Computed values

We ran r2SCAN on rhombohedral K3AuS2 (#167) and found that its calculated bandgap energy is 2.87 eV.
When monoclinic Mo3SiGe5 (#5) is calculated with r2SCAN, the calculated bandgap energy is 0.00 eV.
We ran vdW-DF-cx on cubic NiIn2 (#225) and found that its calculated bandgap energy is 0.00 eV.
We ran HISS on monoclinic Sc4CB (#10) (at the lattice parameters of Sc4CN) and found that its calculated bandgap energy is 0.00 eV.
We ran r2SCAN on In3Al4P4As3 (R3m) and found that its calculated bandgap energy is 1.25 eV.
Measurements on RuGe (P213) find a band gap of 0.15 eV (B20 cubic, ceramic, electrical resistivity). When B20 RuGe (#198) is calculated with PBEsol (remark: doubtful: the gap is so narrow that the bands may be crossed or inverted), the calculated bandgap energy is 0.14 eV.
We ran HSE06 on CoSb2-type iridium pernitride (+1.2% strain applied along the [010] axis) and found that its calculated bandgap energy is 1.20 eV.
We ran RS-DDH on trigonal ZrSnSSe3 (#156) (pressure: 1.5 GPa) and found that its calculated bandgap energy is 1.06 eV.